First-principles data

Task: estimate the PBE result for Ta4MoWCo2 (space group P4/mmm) (+2.25% biaxial strain in the (110) plane, other dimensions held).
Answer: net magnetic moment 0.26 μB per atom

Task: estimate the HSE06 result for tetragonal Mn$_3$SnN (space group P$\bar{4}$m2).
Answer: net magnetic moment 0.00 μB per atom
When Mn3SnN (perovskite, Pm-3m) is measured, the saturation moment per atom is 0.396 μB (ferromagnetic, per Mn atom).

Task: estimate the PBEsol result for Mn4N (space group Pm-3m).
Answer: net magnetic moment 0.31 μB per atom
Measurements on Mn4N (Pm-3m) find a saturation moment per atom of 0.2 μB (0 K).

Q: What does PBEsol give for trigonal Co$_2$Pd (space group P$\bar{3}$m1) ((0001) in-plane biaxial strain of -1%)?
A: The net magnetic moment is 1.23 μB per atom.

Q: What does r²SCAN give for cubic Ni$_2$MnIn (space group Fm$\bar{3}$m)?
A: The net magnetic moment is 1.22 μB per atom.
Experiment gives Ni2MnIn (Fm-3m) a saturation moment per atom of 1.085 μB (low-temperature magnetization).

Q: What does LDA give for monoclinic ordered VS$_{0.5}$Se$_{0.5}$Te (space group Cm)?
A: The net magnetic moment is 0.19 μB per atom.

Task: estimate the PBE+U result for perovskite NaCoF$_3$.
Answer: net magnetic moment 0.00 μB per atom

Q: What does revPBE give for tetragonal Fe$_2$IrAl (space group P4/mmm)?
A: The net magnetic moment is 1.05 μB per atom.